First-principles data

At the DFT (r2SCAN) level, Ag2ZnSc2S5 (Cm) shows a mean Sc-site bond distance (CN = 4) of 2.453 Å.
According to HISS, Mn2Ni4PdPt (No. 47) (+1.5% (001) biaxial strain) has an average DOS within approximately ±0.2 eV of the Fermi level of 0.213 states/eV per atom, a spin polarization P close to the Fermi level of -25.34 % and a largest local magnetic moment (spin contribution) of 4.456 Bohr magnetons.
At the SG4 level, BaSrRhGe (R3m) (-1% biaxial strain in the (0001) plane) (remark: doubtful) shows a mean Fermi speed of 2.083 10⁵ m/s.
According to r2SCAN+D3(BJ), O3PbRu (No. 11) (under 8 GPa pressure) (remark: doubtful: the gap is so narrow that the bands may be inverted) has a m_h* (harmonic average over directions) of 0.419 m_e.
According to HSE06+D3, Mo2S2Se4W (No. 8) (-3.6% (001) biaxial strain) has a calculated bandgap of 1.44 eV.
At the MACE-MPA-0 (machine-learned potential) level, AsGa5Se4 (No. 71) shows a bulk elastic modulus of 57 GPa.
At the HSE06+D3 level, C20H8S2 (No. 14) (under 2 GPa pressure) shows a d_max from S to its first coordination shell of 1.754 Å and a relative volume change of -11.09 %.
According to SevenNet-0+D3(BJ) (machine-learned potential), Hf4O4S3Te (No. 107) has a volume of 15.8 Å³ per atom.
At the PET-MAD-S 1.6 (machine-learned potential) level, Be2Hf (P6/mmm) (+1.5% uniaxial strain along [11-20]) shows a ΔE vs. the undeformed cell of 1.558 meV/atom and a uniaxial stress σ (positive in tension) of 2.602 GPa.
According to DFT (PBEsol), AlIr3Pd3Pt (No. 15) has an elastic Debye temperature θ_D of 356.7 K.
According to DFT (PBEsol), ErKO2 (No. 166) (uniaxial [0001] strain of +0.8%) (remark: doubtful: the cells may be in different spin or electronic states, so their differences needn't come from the stated change) has a lattice parameter a of 3.419 Å, a crystal density of 6.321 g/cc, a mean nearest-neighbor separation of 2.404 Å, a smallest first-neighbour distance of potassium of 2.775 Å, a d_max from K to its first coordination shell of 2.775 Å and an average transverse strain of -0.076 %. Experiment gives unstrained ErKO2 (α-NaFeO2 type, R-3m) a = 3.43, c = 18.58 Å (X-ray powder diffraction) and a density of 6.25 g/cm³ (X-ray density).
At the hybrid DFT (HSE06) level, GeMg2O4 (No. 164) shows a calculated minimum direct energy gap of 5.330 eV. Measurements on GeMg2O4 (spinel, Fd-3m) find an optical gap of 5.1 eV (film, spectroscopic ellipsometry).
At the OFR2 level, CoV (No. 221) shows a total magnetic moment per atom of 0.97 μ_B/atom.
According to DFT (r2SCAN), O4ScTa (No. 1) has a m_h* (harmonic average over directions) of 2.545 m_e and an energy relative to the ordered P2/c structure of 42.72 meV/atom.
According to DFT (PBEsol), AgAuGa2Te8 (No. 2) has an average DOS within approximately ±0.4 eV of the Fermi level of 0.509 states/eV per atom.
According to DFT (r2SCAN), La2LiNbO6 (No. 14) has a lattice parameter a of 5.615 Å, a lattice parameter b of 5.768 Å, a c-axis lattice parameter of 9.701 Å, a crystal density of 6.116 g/cc, a mean nearest-neighbor separation of 2.083 Å and a conventional unit-cell parameter β of 125.1 deg. In the lab, it shows a = 5.616, b = 5.767 Å (293 K, neutron powder diffraction, on the paper's own axes).